formula, symmetry, experiment, functional, result
trigonal LaZnNS, P3m1, -, r2SCAN+rVV10, theoretical density 5.37 g/cc; E_coh per atom 4.83 eV atom⁻¹
hexagonal BaAgSb, P6_3/mmc, volume = 30.99 Å³/atom (diffraction), DFT-r2SCAN, mean atomic volume 31.8 Å³/atom
cubic Ba3PN, Pm-3m, -, r2SCAN+rVV10, mean atomic volume 30.6 Å³/atom
trigonal NdSb4Te4, P-3m1, -, r2SCAN+rVV10, theoretical density 6.40 g/cc; DOS at the Fermi level 0.445 per eV per atom
IrSeBr, Pnma, -, DD-r2SCANH with spin-orbit coupling, offset of the lowest direct gap above the band gap computed with DD-r²SCANH 0.05 eV
monoclinic Cs2PdSe4, C2/m, -, an optimally tuned hybrid with spin-orbit coupling, computed E_gap 1.73 eV
rhombohedral LiGaSiO4, R3, -, DD-r2SCANH with spin-orbit coupling, offset of the lowest direct gap above the band gap computed with DD-r²SCANH 0.01 eV
orthorhombic RbAu2Br3, Imm2, -, r2SCAN+rVV10, magnetic moment 0.00 μ_B/atom
NbSi, Cmcm, -, DFT-r2SCAN, theoretical density 6.55 g/cc; decomposition energy ΔE_d (compound minus competing phases) 41 meV/atom; E_coh per atom 6.16 eV atom⁻¹; DOS at the Fermi level 0.51 per eV per atom
Pt4Cu3Si, Im-3m, -, DFT-r2SCAN, magnetic moment 0.00 μ_B/atom
hexagonal CsZnSb, P6_3/mmc, -, DFT-PBE, magnetic moment 0.00 μ_B/atom
NbNS, Pmmn, -, r2SCAN+D3, E_f -1.03 eV atom⁻¹
hexagonal LaMn3Ni2, P6/mmm, -, DFT-r2SCAN, E_f -0.20 eV atom⁻¹
monoclinic Cd3GaSb3, P2_1/c, -, r2SCAN+rVV10, theoretical density 6.23 g/cc; decomposition energy ΔE_d (compound minus competing phases) 55 meV/atom; E_coh per atom 2.25 eV atom⁻¹
orthorhombic Cs2Ni2CrS4, Cmcm, -, DFT-PBE, theoretical density 3.93 g/cc; E_coh per atom 3.81 eV atom⁻¹
rhombohedral BaHf(BO3)2, R-3, -, DFT-r2SCAN, B_0 100 GPa
trigonal CaScZrN3, P3m1, -, DFT-r2SCAN, theoretical density 4.75 g/cc; decomposition energy ΔE_d (compound minus competing phases) 42 meV/atom; E_coh per atom 6.22 eV atom⁻¹
rhombohedral NaLaMg7As6, R3, -, DFT-r2SCAN, E_f -0.93 eV atom⁻¹
monoclinic Mo3Cl7, C2/m, -, r2SCAN+U+rVV10, mean atomic volume 26.5 Å³/atom
tetragonal AgMnO2, I-42d, -, r2SCAN+U, E_f -1.12 eV atom⁻¹
orthorhombic PbHfF6, Cmme, -, DFT-r2SCAN, E_f -3.54 eV atom⁻¹
tetragonal Sr2CoO3F, P4/nmm, -, DFT-r2SCAN, mean atomic volume 13.7 Å³/atom
tetragonal Rh8Zn5Te5, I4/m, -, DFT-r2SCAN, mean atomic volume 16.8 Å³/atom
tetragonal Be2AlNbN4, I-4, -, DFT-r2SCAN, theoretical density 4.09 g/cc; decomposition energy ΔE_d (compound minus competing phases) 89 meV/atom; E_coh per atom 5.78 eV atom⁻¹